Calculated properties

In2Al2P3As [Pm, no. 6], neutral P-on-As antisite (PAs), supercell size: 32 atoms / r²SCAN+D3(BJ) / calculated widest gap near the Fermi level: 1.432 eV / calculated gap between filled and empty levels: 1.432 eV
NaLiAl2O4 (sodium lithium aluminum oxide) [C2/m, no. 12], (010) face, 7.1 Å thick / SevenNet-l3i5 (machine-learned potential) / surface energy: 1.60 J/m²
TaWS3Se [P3m1, no. 156], P at the S position (PS) (site 1 of 3), 8.33% P-doped / PBE+D3(BJ) / lattice constant a: 3.266 Å / lattice constant c: 12.12 Å / mean distance from the doped site to its 3 nearest neighbours: 2.439 Å / change in volume per atom: -0.313 %
CdZn5Se3Te3 [P3m1, no. 156], Cl at the Se position (ClSe) (site 1 of 3), sublattice concentration 1/9 / PBEsol / lattice constant a: 4.209 Å / lattice constant c: 20.65 Å / mean distance from the doped site to its 4 nearest neighbours: 2.642 Å / change in volume per atom: 1.476 %
GaAl4P5 [Cm], Ge substituting for Al (site 1 of 2), 1 in 12 / SevenNet-0 (machine-learned potential) / substitution energy: 1.28 eV
matlockite-type BaFCl [P4/nmm], (100) surface, 4.4 Å film / HSE06@PBE / calculated band gap: 6.89 eV
Ni2Al5 intermetallic [P6_3/mmc, no. 194], neutral Al vacancy (VAl) (next to 8 Al and 3 Ni), supercell size: 28 atoms / LDA / density of states within about 0.4 eV of the Fermi level: 0.333 states/eV per atom
CuPt-ordered In0.5Ga0.5P(11-20) surface [R3m, no. 160], 4.1 Å thick / PBEsol / electron affinity: 3.59 eV
β-Si3N4(0001) surface [P6_3/m, no. 176], 5.8 Å thick / PBEsol / calculated smallest direct gap: 2.302 eV [measured: bulk Si3N4 (γ, spinel, Fd-3m): band gap = 5.05 eV (direct)]
ordered GaAs0.5P0.5 [P3m1, no. 156], neutral P-on-As antisite (PAs) (site 1 of 3), 36-atom supercell, referenced to the pure elements / PBEsol / formation energy: -0.21 eV
CoC2N2S2 [C2/m, no. 12], 2D sheet, 3-layer / r²SCANh / calculated band gap: 1.93 eV [measured: bulk CoC2N2S2 (C2/m): band gap = 3.2 eV (powder, diffuse reflectance)]
C54 TiSi2(010) surface [Fddd, no. 70], 8.3 Å thick / AM05 / work function: 4.31 eV [measured: TiSi2 (Fddd): work function = 3.95 eV]
LuScSi2O7 [C2], neutral Si vacancy, 33-atom cell, from the pure elements / PBEsol (remark: doubtful) / formation energy: 15.85 eV
ordered Sn0.5Ge0.5 [P3m1, no. 156], As at the Ge position (AsGe) (site 2 of 3), sublattice concentration 1/12 / LDA / substitution energy: 0.22 eV
Mg2GaAl3O8 [C2/m], neutral O vacancy (next to 2 Al, 1 Ga and 1 Mg), 28-atom cell, from the pure elements / PBE / formation energy: 5.89 eV
Co4HfZrSi4 (cobalt hafnium zirconium silicide) [C2/m, no. 12], (010) face, 7.5 Å thick / PBE / work function: 4.53 eV